With r2SCAN, we obtain for BaHf4Se8 (R-3m) a volume per atom of 29.7 Å3/atom.
With r2SCAN, we obtain for Tc2B2C (P63/mmc) a volume per atom of 9.3 Å3/atom.
Calculations on Ti2Mo3Si3 (P1) with r²SCAN+rVV10 yield a volume per atom of 14.3 Å3/atom.
Calculations on KNa(N3)2 (P4/nbm) with r2SCAN yield a volume per atom of 14.3 Å3/atom.
Calculations on KSnBiAs2 (P3m1) with r²SCAN+rVV10 yield a volume per atom of 29.9 Å3/atom.
Calculations on CsTh2Se6 (Immm) with r²SCAN+rVV10 yield a volume per atom of 30.6 Å3/atom.
Calculations on Bi2GeSe4 (R-3m) with r²SCAN+rVV10 yield a volume per atom of 27.0 Å3/atom.
With r²SCAN+rVV10, we obtain for ordered K0.25Na1.75BeI4 (Pm) a volume per atom of 35.8 Å3/atom.
Calculations on KBiMo2O8 (I222) with r2SCAN yield a volume per atom of 16.3 Å3/atom.
With PBEsol, we obtain for Pt3Hg2Tl (P6/mmm) a volume per atom of 20.7 Å3/atom.
With r²SCAN+rVV10, we obtain for Rb4AuCl3 (P4/mmm) a volume per atom of 30.3 Å3/atom.
With r2SCAN, we obtain for Na2GeWN4 (Pmn21) a volume per atom of 14.1 Å3/atom.
With r²SCAN+D4, we obtain for AlTeBr3Cl4 (P63mc) a volume per atom of 35.5 Å3/atom.
With r2SCAN, we obtain for Ca5Si2N6 (C2/m) a volume per atom of 14.1 Å3/atom. Experiment gives it a volume of 14.34 Å³/atom (293 K, diffraction).
Calculations on LiBa2AuO4 (P4/mmm) with r2SCAN yield a volume per atom of 16.0 Å3/atom.
With r2SCAN, we obtain for BaY2O4 (Pnma) a volume per atom of 15.6 Å3/atom.
Calculations on W2NiB2 (Immm) with r2SCAN yield a volume per atom of 10.2 Å3/atom.
With r²SCAN+rVV10, we obtain for GeSb (P-3m1) a volume per atom of 23.9 Å3/atom.
With r²SCAN+rVV10, we obtain for AcSb2O4I (Amm2) a volume per atom of 20.4 Å3/atom.
With r²SCAN+rVV10, we obtain for K2Ge2Se5 (C2/c) a volume per atom of 30.3 Å3/atom. When K2Ge2Se5 (P21/m) is measured, the volume is 32.08 Å³/atom (diffraction).
Calculations on KLuS2 (R-3m) with r²SCAN+rVV10 yield a volume per atom of 24.3 Å3/atom. Measurements on it find a volume of 24.61 Å³/atom (301 K, diffraction).
Calculations on BeHSCl (Cc) with r2SCAN yield a volume per atom of 17.0 Å3/atom.
Calculations on Sr2Cu3O5 (Cmmm) with vdW-DF-cx yield a volume per atom of 13.0 Å3/atom.
With r2SCAN, we obtain for MgZn2-type KNa2 a volume per atom of 49.4 Å3/atom. Experimentally, it has a volume of 49.76 Å³/atom (diffraction).